DFT results

With AM05, we obtain for SrCaRu2O6 in Imm2 (+2% strain applied along the [100] axis) a density of electronic states g(E) within roughly 0.2 eV on either side of the Fermi level of 0.734 states/eV per atom, a spin polarisation of the electronic states near the Fermi level of -5.77 % and a largest atomic spin magnetic moment of 0.648 μ_B.

With RPBE, we obtain for Ni2AgSn2 in P3m1 a density of electronic states g(E) within roughly 0.2 eV on either side of the Fermi level of 0.391 states/eV per atom.

With DFT-PBE, we obtain for γ-TiAl in P4/mmm a density of electronic states g(E) within roughly 0.2 eV on either side of the Fermi level of 0.906 states/eV per atom and a mean Fermi velocity ⟨v_F⟩ of 3.698 10⁵ m/s.

Calculations on Li2AuGe in F-43m (+1.6% strain applied along the [001] axis) with DFT-PBE yield a density of electronic states g(E) within roughly 0.2 eV on either side of the Fermi level of 0.257 states/eV per atom, a mean Fermi velocity ⟨v_F⟩ of 9.672 10⁵ m/s, a ΔE vs. the undeformed cell of 0.301 meV per atom and a σ (uniaxial, tension positive) of 0.422 GPa.

With DFT-r2SCAN, we obtain for BiSbSe3 in R3m (P = 8 GPa) a density of electronic states g(E) within roughly 0.2 eV on either side of the Fermi level of 0.114 states/eV per atom.

Calculations on Ag4Cd2CS2 in P4/mmm (P = 1.5 GPa) with PBE+D3 (remark: doubtful) yield a density of electronic states g(E) within roughly 0.2 eV on either side of the Fermi level of 0.370 states/eV per atom.

Calculations on YZnTlC2 in P-4m2 (same cell size and shape as ScZnTlC2) with DFT-r2SCAN (remark: doubtful) yield a density of electronic states g(E) within roughly 0.2 eV on either side of the Fermi level of 0.217 states/eV per atom.

With SCAN, we obtain for Sn2SbAuTe5 in P3m1 a density of electronic states g(E) within roughly 0.2 eV on either side of the Fermi level of 0.561 states/eV per atom.

Calculations on MoPtSe4 in P-6m2 (at 1.5 GPa) with DFT (LDA) yield a density of electronic states g(E) within roughly 0.2 eV on either side of the Fermi level of 0.542 states/eV per atom.

Calculations on MgZrHg6 in P-6m2 with DFT-PBEsol yield a density of electronic states g(E) within roughly 0.2 eV on either side of the Fermi level of 0.514 states/eV per atom.

Calculations on MnFeB8 in P2/m (shear strain of +2.25% between the [100] and [010] directions) with DFT-r2SCAN yield a density of electronic states g(E) within roughly 0.2 eV on either side of the Fermi level of 0.160 states/eV per atom, a spin polarisation of the electronic states near the Fermi level of -25.67 % and a largest atomic spin magnetic moment of 0.677 μ_B.

Calculations on Hf2VRh in P4/mmm with DFT-r2SCAN yield a density of electronic states g(E) within roughly 0.2 eV on either side of the Fermi level of 0.959 states/eV per atom and a mean Fermi velocity ⟨v_F⟩ of 3.418 10⁵ m/s.

Calculations on Ti4NbN5 in I4/m (-1.5% biaxial strain parallel to (001)) with DFT-r2SCAN (remark: doubtful: the k-mesh, or the interpolation on it, may be too coarse) yield a density of electronic states g(E) within roughly 0.2 eV on either side of the Fermi level of 0.356 states/eV per atom.

With DFT-PBE, we obtain for AuCu3Sn4 in P2/m (P = 1.5 GPa) a density of electronic states g(E) within roughly 0.2 eV on either side of the Fermi level of 0.339 states/eV per atom.

Calculations on a sheet of NbWS2Se2 (+1% uniaxial strain along a shortest lattice vector) with DFT-PBE yield a density of electronic states g(E) within roughly 0.2 eV on either side of the Fermi level of 0.484 states/eV per atom.

With DFT-PBE, we obtain for PbSnPBi in R3m (P = 2 GPa) a density of electronic states g(E) within roughly 0.2 eV on either side of the Fermi level of 0.359 states/eV per atom.

With PBE+D3(BJ), we obtain for Sn2Cu in I4/mmm a density of electronic states g(E) within roughly 0.2 eV on either side of the Fermi level of 0.404 states/eV per atom.

With DFT-PBE, we obtain for AgAuSn2 in P-3m1 a density of electronic states g(E) within roughly 0.2 eV on either side of the Fermi level of 0.378 states/eV per atom, a mean Fermi velocity ⟨v_F⟩ of 10.19 10⁵ m/s, an intraband plasma frequency ω_p (isotropic average) of 6.995 eV, an in-plane Drude plasma frequency of 7.474 eV, a c-axis unscreened plasma energy of 5.922 eV and a ⟨ρλ⟩ (orientational average) of 11.11 10⁻¹⁶ Ω m².

With DFT (LDA), we obtain for a two-dimensional (2D) nanosheet of Y2C2IBr (uniaxial strain of +3% in the sheet plane, transverse to the shortest primitive vector) (remark: doubtful: the k-mesh, or the interpolation on it, may be too coarse) a density of electronic states g(E) within roughly 0.2 eV on either side of the Fermi level of 0.328 states/eV per atom.

With DFT-PBE, we obtain for LaCrGe3 in P63/mmc (AFM, alternating (0001) planes) a density of electronic states g(E) within roughly 0.2 eV on either side of the Fermi level of 0.620 states/eV per atom, a largest atomic spin magnetic moment of 1.845 μ_B and an energy referenced to the state obtained from a ferromagnetic (FM) initial guess of 88.46 meV per Cr atom. In the lab, LaCrGe3 (hexagonal BaNiO3-type, P63/mmc) shows an ordered moment of 1.25 μB (for Cr).

Calculations on MnNiGaSn in F-43m with AM05 yield a density of electronic states g(E) within roughly 0.2 eV on either side of the Fermi level of 0.534 states/eV per atom, a mean Fermi velocity ⟨v_F⟩ of 3.544 10⁵ m/s, a spin polarisation of the electronic states near the Fermi level of -48.45 % and a largest atomic spin magnetic moment of 3.366 μ_B.

With DFT-PBE, we obtain for VNCl in Cmmm (P = 4 GPa) a density of electronic states g(E) within roughly 0.2 eV on either side of the Fermi level of 0.358 states/eV per atom, a spin polarisation of the electronic states near the Fermi level of 59.57 % and a largest atomic spin magnetic moment of 0.710 μ_B.

Calculations on YScCoNi in Pmc21 with DFT-PBE yield a density of electronic states g(E) within roughly 0.2 eV on either side of the Fermi level of 0.865 states/eV per atom.

Calculations on briartite (Cu2FeGeS4) (+1.6% strain applied along the [001] axis) with DFT-PBE (remark: not the ground state) yield a density of electronic states g(E) within roughly 0.2 eV on either side of the Fermi level of 0.246 states/eV per atom, a spin polarisation of the electronic states near the Fermi level of -54.06 %, a largest atomic spin magnetic moment of 2.995 μ_B, a ΔE vs. the undeformed cell of 0.892 meV per atom and a σ (uniaxial, tension positive) of 0.941 GPa. When Cu2FeGeS4 (I-42m) is measured, the ordered moment is 3.5 μB (for Fe, give or take 0.3, at 4.2 K, by neutron diffraction, on a powder).